With hybrid DFT (HSE06), we obtain for NaLiSeO4 in I-4 a calculated lowest direct bandgap of 6.446 eV.
Calculations on Cs2MgH4 in I4/mmm (+2.4% biaxial strain in the (100) plane, other dimensions held) with PBEsol+D3 yield a calculated lowest direct bandgap of 3.139 eV.
Calculations on AgGa4AlTe8 in P-42m with hybrid DFT (HSE06) yield a calculated lowest direct bandgap of 1.027 eV.
With r²SCAN0, we obtain for MgZn5O6 in P3m1 a calculated lowest direct bandgap of 3.789 eV.
Calculations on In2Se5S in P1 (+2% uniaxial strain along [001], other dimensions held) with HSE06+D3(BJ) yield a calculated lowest direct bandgap of 1.467 eV, a strain energy of 1.749 meV/atom and a uniaxial stress (tension positive) of 1.004 GPa.
With hybrid DFT (HSE06), we obtain for SnPbGe3Si3 in Pm a calculated lowest direct bandgap of 0.261 eV.
With hybrid DFT (HSE06), we obtain for Cs2LiAgThO4 in Cm (on the lattice of Rb2LiAgThO4) a calculated lowest direct bandgap of 4.177 eV.
Calculations on MgGeAs2 in I-42d (at 4.5 GPa) with DFT (PBEsol) yield a calculated lowest direct bandgap of 0.947 eV.
Calculations on SrNiF6 in R-3m (at 4 GPa) with HLE17 yield a calculated lowest direct bandgap of 1.834 eV.
With MN15, we obtain for Fe2Al3Ga in C2 (-0.5% biaxial strain in the (001) plane) a calculated lowest direct bandgap of 2.725 eV.
Calculations on Cd2Zn4Se4STe in P1 with hybrid DFT (HSE06) yield a calculated lowest direct bandgap of 2.144 eV.
Calculations on GeSi4C5 in I-4 (on the lattice of SnSi4C5) with GLLB-SC yield a calculated lowest direct bandgap of 3.227 eV.
With DD-RSH-CAM, we obtain for Ca3SSe2 in P-3m1 (at 2 GPa) a calculated lowest direct bandgap of 4.468 eV.
With DD-RSH-CAM, we obtain for ScMoN3 in Ama2 a calculated lowest direct bandgap of 2.524 eV.
With hybrid DFT (HSE06), we obtain for Mg2CuAlSe4 in I-42m (-3% biaxial strain in the (100) plane) a calculated lowest direct bandgap of 2.773 eV, a strain energy of 8.760 meV/atom and a ⟨σ∥⟩ (tension positive) of -1.980 GPa.
Calculations on Mg3BeP2O in P4/mmm with TASK yield a calculated lowest direct bandgap of 0.836 eV.
Calculations on Sr2Sc3InO8 in Cm with B3LYP yield a calculated lowest direct bandgap of 5.107 eV.
Calculations on Cd2Zn3S4Te in R3m (on the lattice of Mg2Zn3S4Te) with HISS yield a calculated lowest direct bandgap of 0.857 eV.
With DD-r²SCANH, we obtain for Mg2Cd2STe3 in Cm (-3.6% biaxial strain in the (001) plane, other dimensions held) a calculated lowest direct bandgap of 2.687 eV.
With PBEsol0+SOC, we obtain for Al4GeHfO10 in Amm2 (at 10 GPa) a calculated lowest direct bandgap of 7.041 eV.
Calculations on ScInAlN3 in P3m1 (at 2 GPa) with DD-PBE0 yield a calculated lowest direct bandgap of 3.159 eV.
With hybrid DFT (HSE06), we obtain for Zn2SnGeN4 in I-4 (+1% uniaxial strain along [001], other dimensions held) a calculated lowest direct bandgap of 1.961 eV.
Calculations on HfSiGe2O8 in Pmmm with evGW0@r²SCAN yield a calculated lowest direct bandgap of 3.966 eV.
With DFT (PBEsol), we obtain for CsKMg2As2 in P4mm (on the lattice of CsKMg2P2) a calculated lowest direct bandgap of 1.396 eV.
Calculations on BaLuO6Br in P312 (on the lattice of BaLuO6I) with TASK yield a calculated lowest direct bandgap of 2.080 eV.
Calculations on tetragonal zircon BiVO4 in I41/amd (-1.6% biaxial strain in the (001) plane) with hybrid DFT (HSE06) yield a calculated lowest direct bandgap of 3.563 eV.
With PBEsol+U, we obtain for HgZn5Se2Te4 in P3m1 a calculated lowest direct bandgap of 0.304 eV.
With DFT (LDA), we obtain for BaSe3 in P-421m a calculated lowest direct bandgap of 0.987 eV. Experiment gives it a smallest direct gap of 1.7 eV (powder, optical absorption edge).
Calculations on In2TiO5 in Cmcm with hybrid DFT (HSE06) yield a calculated lowest direct bandgap of 4.481 eV.
With DD-r²SCANH, we obtain for HfSeH2 in R-3m a calculated lowest direct bandgap of 1.725 eV.
With hybrid DFT (HSE06), we obtain for CsK3Cl4 in Cmmm (+4.5% biaxial strain in the (010) plane, other dimensions held) a calculated lowest direct bandgap of 5.936 eV, a strain energy of 14.84 meV/atom and a ⟨σ∥⟩ (tension positive) of 1.307 GPa.
With N12-SX, we obtain for Mg3BN3 in P4/mmm (-3% biaxial strain in the (001) plane) a calculated lowest direct bandgap of 1.987 eV.